Computed values

AlB4Cr3 (space group Pmmm, No. 47) by r2SCAN -> enthalpy of formation -0.38 eV/atom
BaIn2O4 (space group Fd-3m, No. 227) by PBE -> calculated electronic band gap 1.58 eV; vs experimental value: BaIn2O4 (monoclinic, P21/c): band gap = 2.8 eV (powder, diffuse reflectance)
O2TiZr5 (space group P222_1, No. 17) by PBEsol -> enthalpy of formation -1.45 eV/atom
BiO6ThY (space group Imm2, No. 44) by r2SCAN -> enthalpy of formation -2.73 eV/atom
Cs2O3Pb2 (space group I2_13, No. 199) by r2SCAN -> density 6.36 g/cm3, E_compound − E_competing phases -52 meV per atom, cohesive energy 3.61 eV/atom
Br6CsInSn2 (space group Pmc2_1, No. 26) by r²SCAN+rVV10 -> cell volume per atom 35.7 Å3/atom
GaPtZr (space group Pnma, No. 62) by PBE -> density 11.02 g/cm3, E_compound − E_competing phases 50 meV per atom, cohesive energy 5.72 eV/atom, total density of states (TDOS) at EF 0.66 per eV per atom
Mn2PbAs2 (space group I4/mmm) by r2SCAN -> enthalpy of formation -0.26 eV/atom
MgPd2Zn (space group I4/mmm, No. 139) by r2SCAN -> density 8.56 g/cm3, E_compound − E_competing phases -11 meV per atom, cohesive energy 3.51 eV/atom, total density of states (TDOS) at EF 0.21 per eV per atom
BaCuFeS3 (space group Ama2, No. 40), element: Fe by PBEsol+U+V (U and V by linear response) -> PBEsol+U+V band gap 0.33 eV
Bi2Te3 (space group Fddd, No. 70) by PBE -> enthalpy of formation -0.22 eV/atom; vs experimental value: Bi2Te3 (R-3m): formation enthalpy = -78.2 kJ/mol
AuI6InRb2 (space group C2/m, No. 12) by HSE06 -> calculated electronic band gap 1.43 eV